Calculated properties

HLE17 gives double perovskite Cs₂TlAgBr₆ (geometry: r2SCAN-rVV10) a calculated energy gap of 0.0 eV. Measurements on Cs2TlAgBr6 (Fm-3m) find a band gap of 0.95 eV (double perovskite, direct, parity-forbidden transition).

revPBE gives PbHfO3 (Pbam) a calculated energy gap of 2.9 eV. Measurements on it find a band gap of 3.4 eV (perovskite, optical measurement).

HSE06 gives orthorhombic perovskite strontium metaplumbate a calculated energy gap of 1.5 eV. Experiment gives SrPbO3 (Pnma) a band gap of 1.76 eV (optical).

PBEsol with ACBN0's U's predicts that BaSn₂S₅ (Pccn, #56) (geometry: r2SCAN-rVV10) has a calculated energy gap of 2.2 eV. Experiment gives BaSn2S5 (orthorhombic) a band gap of 2.35 eV (single crystal, approximate value).

optB86b-vdW predicts that zinc monoselenide (ZnSe) has a calculated energy gap of 1.1 eV. As measured, it has a band gap of 2.58 eV (298 K).

G₀W₀@HSE06 gives hexaindium heptasulfide (In₆S₇) (P2₁/m, #11) (geometry: r2SCAN) a calculated energy gap of 1.2 eV. Experiment gives it a band gap of 0.64 eV (single crystal, electrical conductivity and Hall coefficient against temperature).

BLYP gives MgBr2 (P-3m1) (remark: it relaxed far from the starting structure) a calculated energy gap of 4.6 eV. In the lab, it shows a band gap of 8.2 eV.

HSE06 gives BaAg2SnS4 (I222) a calculated energy gap of 1.5 eV. When BaAg2SnS4 (I222) is measured, the band gap is 1.88 eV (orthorhombic, single crystal).

r²SCAN0 predicts that cobalt(II,III) sulfide (Co₃S₄) (Fd-3m, #227) has a calculated energy gap of 2.7 eV.

LC-ωPBE predicts that K₄Nb₂S₁₁ (Pca2₁, #29) (geometry: r2SCAN-rVV10) has a calculated energy gap of 7.2 eV.

B3LYP gives Ba₄Ru₃O₁₀ (Cmce, #64) a calculated energy gap of 1.9 eV.

G₀W₀@HSE06 predicts that cadmium tetraphosphide (CdP₄) (P2₁/c, #14) (geometry: r2SCAN) has a calculated energy gap of 1.2 eV. When CdP4 (P21/c) is measured, the band gap is 1.15 eV (monoclinic, polycrystal, thermal gap from electrical measurements, resistivity and Hall constant).